DFT results

tetragonal gadolinium dicarbide; optB88-vdW; cell parameter a: 3.730 Å; c lattice constant: 6.274 Å; vs measured: a = 3.718, c = 6.275 Å (diffraction)
tetragonal bismuth(III) oxychloride (space group P4/nmm); PBEsol; formation enthalpy: -1.33 eV per atom; vs measured: formation enthalpy -87.7 kcal/mol (298 K)
Na2SrGeS4 (space group R3c); SCAN; formation enthalpy: -1.38 eV per atom
NaBO2 (space group R-3c); SCAN; average volume per atom: 10.5 Å^3/atom; vs measured: volume 11.08 Å³/atom (diffraction)